DFT results

Compound  Symmetry  System  Theory  Calculated maximum gap around the Fermi energy [eV]  Calculated occupied-unoccupied gap [eV]  experiment
Mg2MoInO6  R3  Ca substituting for Mg (site 1 of 2), 1 in 8  GGA-PBEsol  2.289  0.000  -
In₂GaAl₃P₆ (indium gallium aluminum phosphide)  Pm  -  DD-r2SCANH  2.395  2.395  -
Ga₂In₅P₆As  P1  neutral In vacancy (site 2 of 5), 28-atom cell  SOGGA11  0.703  0.000  -
chalcopyrite silver aluminum diselenide  -  -  HSE  2.300  2.300  band gap = 2.5 eV